First-principles data

crystal & space group & functional & remark & result & expt. \\
\hline
ordered W0.75Mo0.25S2 & P-6m2 & DFT-HSE06 & - & theoretical lowest direct band-gap energy E_dir 1.882 eV & W0.75Mo0.25S2 (alloy, P63/mmc): optical gap = 1.9 eV (1 layer, reflectance contrast at room temperature) \\
sodium iron iodide (NaFeI4) & I-4 & TASK & not the ground state & magnetic moment per atom 0.83 μB/atom & - \\
gold indium sulfide (AuInS2) & R-3m & WC & - & V/N 23.9 A^3/atom & - \\
cesium vanadium manganese fluoride (Cs2VMnF6) & Fm-3m & DFT-HSE06 & - & V/N 16.1 A^3/atom & - \\